1. Pb2Nb2O7 in C2/m: DFT (PBEsol) CBM effective mass 1.32 mₑ
2. MnFeCo3Ni3 in Cccm, biaxial ε∥ = +1%, (001) plane: DFT (PBEsol) V/N 10.7 Å^3/atom
3. NbWMo2Co12 in P-6m2: r2SCAN meta-GGA (remark: doubtful: it includes the strain energy of another functional's geometry) ΔEf 0.06 eV atom⁻¹
4. Ba2MnP2O8 in C2/m, biaxial ε∥ = +0.8%, (001) plane: PBEsol+DMFT maximum PM-phase persistent d-shell moment 4.856 μ_B, largest instantaneous d-shell moment m_inst 4.870 μ_B
5. SrAu2Ga2 in P4/nmm, at 2 GPa: DFT-LDA electronic density of states near the Fermi level (within about 0.2 eV) 0.425 states/eV per atom
6. Nb3Mn2Ag in P4/mmm: r2SCAN meta-GGA elastic tensor component C33 246.8 GPa, elastic tensor component C44 75.94 GPa, polycrystalline Poisson's ratio ν (Hill average) 0.320, polycrystalline longitudinal elastic wave velocity vl 5.627 km/s, transverse elastic wave velocity in the polycrystal 2.897 km/s, Debye temperature from elastic constants 387.7 K
7. RaPtCl6 in R-3m, biaxial ε∥ = -0.75%, (0001) plane: r2SCAN meta-GGA theoretical bandgap energy 1.78 eV
8. PtTa2S2Se4 in P3m1: MACE-MPA-0 (machine-learned potential) (remark: doubtful: it includes the strain energy of another functional's geometry) ΔEf -0.50 eV atom⁻¹
9. Sr2Zn3Al in P-6m2: PET-OMAD-S (machine-learned potential) polycrystalline shear modulus in the Voigt-Reuss-Hill approximation 17.58 GPa, polycrystalline Young's modulus (Hill) 45.39 GPa, elastic tensor component C11 74.19 GPa, elastic tensor component C12 31.30 GPa, elastic tensor component C13 30.27 GPa, elastic tensor component C33 32.12 GPa
10. Zr2WReS8 in Pmm2, sheared by +4.5% between the [100] and [001] axes: rev-vdW-DF2 electronic density of states near the Fermi level (within about 0.4 eV) 0.428 states/eV per atom, ΔE vs. the undeformed cell 5.187 meV per atom, τ 1.904 GPa
11. BN in Fmm2, sheared by +3% between the [100] and [010] axes: GFN1-xTB (tight binding) (remark: doubtful) direction-averaged hole mass mh (harmonic mean) 1.361 mₑ
12. PuOF in P4/nmm: r2SCAN meta-GGA (remark: doubtful) electronic density of states near the Fermi level (within about 0.2 eV) 0.629 states/eV per atom, spin polarization near EF 100 %
13. SrIr3Al2 in P6/mmm, in the SrIr3Ga2 lattice: DFT-LDA (remark: doubtful) electronic density of states near the Fermi level (within about 0.2 eV) 0.503 states/eV per atom
14. ordered TiW0.5Mo0.5S4 in Pmm2: GFN1-xTB (tight binding) (remark: doubtful: it relaxed to a cell whose proportions differ from the given one's by over 8%) V/N 17.2 Å^3/atom
15. ordered Sn0.5Ge0.5S0.5Se1.5 in P2_1/m: optPBE-vdW ΔEf -0.25 eV atom⁻¹
16. MoCrPt6 in P4/mmm: BEEF-vdW (remark: doubtful: it includes the strain energy of another functional's geometry) ΔEf -0.19 eV atom⁻¹
17. C4H5BrClN3 in P-1: r2SCAN+rVV10 V/N 11.6 Å^3/atom [expt.: volume = 11.97 Å³/atom (158 K, diffraction)]
18. Zr3Ta5Si8 in Pm: mBEEF electronic density of states near the Fermi level (within about 0.4 eV) 0.460 states/eV per atom
19. KNaNb2Se6 in Cmm2: r2SCAN meta-GGA ΔEf -1.00 eV atom⁻¹
20. BaAg2CuF8 in I-4: r2SCAN meta-GGA V/N 13.9 Å^3/atom
21. ScGeNO2 in I2_12_12_1: HSE06 hybrid DFT theoretical bandgap energy 2.74 eV
22. AgMgPS2O2 in C2: HSE06 hybrid DFT theoretical minimum direct band gap 4.441 eV, direction-averaged hole mass mh (harmonic mean) 1.257 mₑ
23. ordered Ba0.5Sr0.5Cl2 in P4/mmm: AM05 V/N 30.5 Å^3/atom
24. Zr2TiCo3Cu6 in Fmmm, biaxial ε∥ = -1.6%, (001) plane: r2SCAN meta-GGA maximum first-shell Ti–neighbour separation r_max 2.669 Å, perpendicular strain ε⊥ along the (001) normal 2.334 %
25. Ru2FeNiAl4 in P4mm: AM05 magnetic moment per atom 0.14 Bohr magnetons per atom
26. CdZrN2 in I4_1/amd: r2SCAN meta-GGA V/N 13.0 Å^3/atom
27. VCrP8 in C2: PBEsol+DMFT maximum PM-phase persistent d-shell moment 0.407 μ_B, largest instantaneous d-shell moment m_inst 1.914 μ_B, quasiparticle mass enhancement factor m*/mb 1.435
28. CoPdAs in Pnma: r2SCAN meta-GGA V/N 13.5 Å^3/atom
29. C20H8S2 in P21/c: HSE06+D3 (remark: doubtful) CBM effective mass 8.30 mₑ
30. Na3CrH6 in C2/m: PBEsol+SOC largest local spin magnetic moment μ_spin 2.839 μ_B, largest orbital moment magnitude on any atom 0.015 μ_B
31. In5Sn3 in P4/mmm: PET-OMAD-S (machine-learned potential) (remark: doubtful: it relaxed to a cell whose proportions differ from the given one's by over 8%; without LO-TO splitting) highest Γ-point phonon frequency 109 1/cm
32. Sc2C in P-3m1, under 16 GPa pressure: optB88-vdW electronic density of states near the Fermi level (within about 0.2 eV) 0.838 states/eV per atom, mean Fermi speed 1.971 10⁵ m/s